First-principles data

* B20 ruthenium monosilicide: HISS calculated Eg^dir 1.093 eV [experimental value: band gap 0.26 eV (electrical transport)]
* tetragonal Mg4RuCu3 (P4/mmm): r2SCAN-L N(E) within ~0.2 eV of EF 0.359 states/eV per atom
* cubic MnPt2Sb (Fm-3m): PET-OMat-S (machine-learned potential) lowest ω_opt(Γ) (< 0 if imaginary) 48.56 cm⁻¹
* Cr5Si (Cmmm), at 5 GPa: PBEsol (remark: doubtful) net spin moment 0.28 Bohr magnetons per atom
* tetragonal SmAg2Ge2 (I4/mmm), +1% (001) biaxial strain: PBEsol net spin moment 1.14 Bohr magnetons per atom
* Ta2Nb3 (I4/mmm): HSE06 N(E) within ~0.2 eV of EF 1.158 states/eV per atom, Hill-averaged shear modulus GH 45.71 GPa, E_VRH 126.9 GPa, elastic constant C11 271.3 GPa, elastic constant C12 152.4 GPa, elastic constant C13 146.7 GPa
* monoclinic H2CdF4 (C2/m), pressurized to 2.5 GPa: PET-OMAD-S (machine-learned potential) average volume per atom 10.1 Å3/atom
* orthorhombic ZrV2C2 (Immm), in the ZrNb2C2 lattice: PBEsol+DMFT long-time d-shell moment in the paramagnet (maximum over sites) 0.177 Bohr magnetons, max. instantaneous d moment 1.799 Bohr magnetons, ratio of the quasiparticle effective mass to the band mass 1.230
* K2BaMnV2O8 (P-3m1), +2% biaxial strain in the (11-20) plane, other dimensions held: PBEsol net spin moment 0.36 Bohr magnetons per atom
* monoclinic K4NiPdTe4 (C2/m): HSE06 lattice parameter a 11.07 Å, unit-cell edge length b 7.955 Å, length of lattice vector c 7.860 Å, mass density 4.271 g/cm3, average nearest-neighbor distance 2.958 Å, conventional unit cell angle β 110.8 degrees
* orthorhombic Ba2In2O5 (barium indate) (Ima2): r²SCAN E_form -2.35 eV/atom
* orthorhombic Fe2Co3Pt2Ni (Amm2): MS-B86bl N(E) within ~0.2 eV of EF 0.683 states/eV per atom, spin polarization around the Fermi energy -57.39 %, largest local spin magnetic moment μ_spin 2.835 Bohr magnetons
* orthorhombic Sb3SeS (Cmcm): BEEF-vdW average volume per atom 28.7 Å3/atom
* monoclinic C24H14N2O2Se2 (P21/c): rVV10 (remark: doubtful: two programs disagree under rVV10) electron effective mass m* 3.67 m_0
* monoclinic Na2AuCoO4 (Pm): PET-OMat-S+D3(BJ) (machine-learned potential) average volume per atom 13.8 Å3/atom
* monoclinic Ca2Ag7AuP4 (Pm), -2.4% (001) biaxial strain: mBEEF calculated bandgap energy 0.00 eV
* AuAgC4P4 (P2/c): PBEsol mean distance between the P site and its first-shell neighbors 1.584 Å
* orthorhombic MgCd2ZnO4 (Pmm2): HSE06+D3(BJ) (remark: doubtful: it includes the strain energy of another functional's geometry) E_form -1.48 eV/atom
* tetragonal MgCdTe2 (P-4m2): MACE-MPA-0 (machine-learned potential) Hill-averaged shear modulus GH 11.96 GPa, E_VRH 32.01 GPa, elastic constant C11 52.69 GPa, elastic constant C12 17.87 GPa, elastic constant C13 28.28 GPa, elastic constant C33 42.84 GPa
* cubic V6GaIr (Pm-3): r²SCAN average volume per atom 13.5 Å3/atom
* tetragonal Fe2CoGe (P4/mmm): r²SCAN (remark: doubtful) lowest ω_opt(Γ) (< 0 if imaginary) 162.0 cm⁻¹
* hexagonal Hf3Co2Li3 (P-62m): r²SCAN mass density 8.384 g/cm3, average nearest-neighbor distance 2.584 Å, lattice parameter a 7.041 Å, length of lattice vector c 3.110 Å, mean distance between the lithium site and the 12 closest atoms 2.949 Å
* C10H10Cl2CdN6O2 (P-1), at 1 GPa: rVV10 (remark: without LO-TO splitting) highest Γ-point phonon frequency 3417 cm⁻¹
* W4MoN5 (P-6m2): PET-OMat-S (machine-learned potential) E_form -0.25 eV/atom
* tetragonal ZnRhSi2 (P4/nmm): r2SCAN+SOC average volume per atom 14.5 Å3/atom
* tetragonal Ni5CuAl4 (P4/mmm): r²SCAN elastic constant C44 133.1 GPa, Poisson's ratio νH in the Hill approximation 0.346
* monoclinic RbKAgP (P21/m): LAK (remark: doubtful: it includes the strain energy of another functional's geometry) E_form -0.43 eV/atom
* Ni5AgSe (P4/mmm): PBEsol lowest ω_opt(Γ) (< 0 if imaginary) 105.8 cm⁻¹
* hexagonal Ta2MoS4Se2 (P-6m2), +3% (0001) biaxial strain: LDA average volume per atom 20.0 Å3/atom
* cubic Ta3TiMn8Ga4 (Pm-3m): PET-OMat-S (machine-learned potential) Hill-averaged shear modulus GH 103.2 GPa, E_VRH 261.4 GPa, elastic constant C11 287.4 GPa, elastic constant C12 135.3 GPa, elastic constant C44 126.7 GPa, Poisson's ratio νH in the Hill approximation 0.266
* trigonal Pd2AuTe6 (P-31m), 33% unlike-species pairs, P-31m ordering: r²SCAN mass density 8.561 g/cm3, average nearest-neighbor distance 2.738 Å, lattice parameter a 7.123 Å, length of lattice vector c 10.38 Å
* monoclinic Sr2Ni2SnSi3 (Cm): r²SCAN lattice parameter a 8.831 Å, unit-cell edge length b 8.337 Å, length of lattice vector c 8.858 Å, mass density 5.211 g/cm3, average nearest-neighbor distance 2.573 Å, conventional unit cell angle β 104.4 degrees